First-principles data

* MgZn3O4(010) surface (Cm, monoclinic), 6.6-Å-thick slab: HSE06@PBE ionization potential 7.42 eV
* GaAl2N3(010) surface (Imm2, orthorhombic), 14.1-Å-thick slab: GGA-PBEsol ionization potential 5.65 eV
* ZrSnS4 (P2/m), sheet, 4 layers: PBE+D3(BJ) ionization potential 6.46 eV
* Ga2AlAs3 (P3m1), (11-20) surface, 10.1 Å film: GGA-PBEsol ionization potential 5.09 eV
* germanium monotelluride (GeTe), 2D form: GGA-PBE ionization potential 4.28 eV
* indium(III) phosphide (InP), (110) surface, 12.5-Å-thick slab: DFT-LDA ionization potential 5.30 eV [experimental value: ionisation energy = 5.85 eV ((110) face, photoemission)]
* PbMgO2(100) surface (P4/nmm, tetragonal), 8.0-Å-thick slab: PBE+D3 ionization potential 4.31 eV
* KSbS2 (C2/c), (001) surface, 14.8 Å film: HSE06@PBE ionization potential 5.21 eV
* Hg3AsSe3SI (P63mc), sheet, 3 layers: PBEsol+D3(BJ) (remark: doubtful) ionization potential 4.74 eV
* BaSnF4 (P4/nmm), sheet, 2 layers: PBE+D3 ionization potential 5.44 eV
* Ga2NP(11-20) surface (R3m, rhombohedral), 3.6-Å-thick slab: GGA-PBEsol ionization potential 5.74 eV
* In3Al3P3Sb2As (P31m), (10-10) surface, 6.3 Å film: GGA-PBE ionization potential 5.12 eV